DFT results

r²SCAN run on NbWAl (space group P-6m2) (remark: doubtful: the cell is unstable against strain in DFT) finished: C11 = 348.3 GPa, C12 = 168.3 GPa, C13 = 45.62 GPa, C33 = 423.1 GPa, C44 = -55.38 GPa
r²SCAN run on rock-salt MgSe (space group Fm-3m) finished: formation energy from the elements = -1.46 eV per atom [measured: formation enthalpy = -293 kJ/mol, or -1.52 eV/atom (powder, tabulated experimental enthalpy)]
PET-OMat-S (machine-learned potential) run on Mn2Co3Ni3 (space group Pmm2), +4.5% shear strain between [100] and [001] finished: E(ε) − E(0) = 9.136 meV atom⁻¹, σ_shear = 5.833 GPa
PBEsol run on Sc6GaN7 (space group R-3m), on the lattice of Sc6InN7 finished: mean nearest-neighbour distance = 2.242 Å, Ga-site bond length averaged over the 6 nearest neighbours = 2.196 Å